YScAu2Ga2 (C2/m) by PET-MAD-S 1.6 (machine-learned potential) -> volume per atom 19.4 Å3/atom
Al2BP2As (P3m1), -1.5% biaxial strain in the (10-10) plane, other dimensions held by mBJ -> calculated band-gap energy 1.76 eV
Ga2Cu2SrBa (P-3m1, No. 164) by r2SCAN -> ρ 5.383 g/cm3, nearest-neighbor distance averaged over all atoms 2.799 angstrom, a 4.314 angstrom, cell length c 9.407 angstrom, average distance from the Cu site to its 3 nearest neighbors 2.491 angstrom
Pt2La2IBr (C2/m, No. 12) by rev-vdW-DF2 -> direction-averaged hole mass m_h (harmonic mean) 0.675 m0, mixing energy relative to LaPtI and LaPtBr in the P-3m1 structure 1.312 meV per atom
Al2Ga3P3Sb2 (Imm2, No. 44), -3% (001) biaxial strain, out-of-plane dimension fixed by HSE06 -> calculated smallest direct gap 0.829 eV
TiNb3CN2 (Immm, No. 71) by HSE03 -> volume per atom 11.7 Å3/atom
MoZrSe3Te (P3m1, No. 156) by rVV10 (remark: without LO-TO splitting) -> maximum zone-center phonon frequency (no LO-TO splitting) 277 cm-1
CuSn3O4 (Amm2, No. 38) by vdW-DF3-opt2 -> N(E) within ~0.2 eV of E_F 0.207 states/eV per atom
Rb3TeF (Pm-3m, No. 221) by PET-OMAD-S+D3(BJ) (machine-learned potential) -> volume per atom 30.8 Å3/atom
AgAlTi2 (P4/mmm, No. 123) by LDA (VWN) (remark: doubtful: it includes the strain energy of another functional's geometry) -> mixing energy relative to TiAl and TiAg in the P4/mmm structure -15.41 meV per atom
Al2RuW (Ama2, No. 40) by PBEsol (remark: doubtful) -> N(E) within ~0.2 eV of E_F 0.564 states/eV per atom
InAl2NAs2 (I-4m2), +3% biaxial strain in the (001) plane by PBEsol (remark: without LO-TO splitting) -> maximum zone-center phonon frequency (no LO-TO splitting) 405 cm-1
Sn2ZrS3Se3 (P3m1, No. 156) by HSE06+D3(BJ) -> CBM effective mass 0.53 m0
Au4Mn (I4/m, No. 87) by r²SCAN+rVV10 -> volume per atom 16.7 Å3/atom
GaSF (R3m, No. 160), under 4 GPa pressure by CHGNet 0.3.0+D3(BJ) (machine-learned potential) -> wavenumber of the lowest-lying optical phonon at the Brillouin zone centre (negative if imaginary) 133.9 cm-1
GaInS3 (Cmc2_1, No. 36), -2% uniaxial deformation along [100] by r²SCAN+D3(BJ) -> a 3.687 angstrom, unit-cell parameter b 19.40 angstrom, cell length c 6.179 angstrom, ρ 4.219 g/cm3, nearest-neighbor distance averaged over all atoms 2.322 angstrom, d_min(S–first shell) 2.230 angstrom [expt.: GaInS3 (Cmc21): a = 3.811, b = 19.06, c = 6.194 Å (on the paper's own axes)]